How well do first-principles methods describe PuBr3-type NdBr3?

Formation energy. Calculations give -2.178 eV/atom with r2SCAN+rVV10. In the lab it is -873.4 kJ/mol, or -2.263 eV/atom (formation enthalpy, powder, 298.15 K, solution calorimetry in HCl) and -873 kJ/mol, or -2.26 eV/atom (formation enthalpy).

Density. Calculations give 5.34 g/cm³ with r2SCAN+rVV10, 5.402 g/cm³ with rev-vdW-DF2 and 5.291 g/cm³ with rVV10. Measurements give 5.35 g/cm³ (given as specific gravity) and 5.3 g/cm³ (orthorhombic, 298 K).